crystal; symmetry; case; theory; remark; result; experimental value
TaRh2; Cmmm; -0.8% biaxial strain parallel to (001); HSEsol+SOC; -; calculated bandgap energy 0.00 eV; -
CuHg2GaSe4; I-4; [110]–[001] shear strain: +0.75%; r²SCAN; -; min. optical phonon freq. at Γ (imag. as negative) 28.73 cm⁻¹; -
Ca2GaIO6; R3; -; SevenNet-0 (machine-learned potential); -; mean atomic volume 15.3 Å³/atom; -
Ta7Ir; Pm-3; -; LAK; -; density of electronic states g(E) within roughly 0.2 eV on either side of the Fermi level 0.753 states/eV per atom; -
WRh2; Cmcm; -; SevenNet-0 (machine-learned potential); -; "GH 59.52 GPa; VRH Young's modulus 167.5 GPa; Hill-averaged Poisson ratio 0.407; polycrystalline longitudinal sound velocity 5.087 km/s; aggregate shear-wave velocity VS 2.014 km/s; ΘD (elastic) 277.4 K"; -
Zn3Cd2In2S8; F222; -; r²SCAN; without LO-TO splitting; highest Γ-point phonon frequency 333 cm⁻¹; -
Sc2In2YN5; R3m; -; r2SCAN+D3(BJ)-ATM; -; hole effective mass mh* harmonically averaged over directions 0.429 m₀; -
SrCuO6I; P312; uniaxial strain ∥ [1-100]: +0.75%; PBEsol; -; mean atomic volume 13.6 Å³/atom; -
Ba2AuAs; R3m; -; PET-OMAD-S (machine-learned potential); -; "GH 11.49 GPa; VRH Young's modulus 30.06 GPa; total-energy difference E − E_Fm-3m 76.36 meV per atom; Hill-averaged Poisson ratio 0.308; polycrystalline longitudinal sound velocity 2.575 km/s; aggregate shear-wave velocity VS 1.356 km/s"; -
cinnabar (HgS); P3221; +1% biaxial strain in the (0001) plane; PET-OMAD-S+D3(BJ) (machine-learned potential); without LO-TO splitting; highest Γ-point phonon frequency 325 cm⁻¹; unstrained HgS (cinnabar, P3121): highest zone-centre phonon 347.6 cm⁻¹ (powder, Raman spectroscopy)
Al2In2SnO8; C2/m; -; PBEsol+D3; -; average electron effective mass 0.29 m₀; -
Ge5Sb3; Pm-3m; -; LAK; -; density of electronic states g(E) within roughly 0.4 eV on either side of the Fermi level 0.499 states/eV per atom; -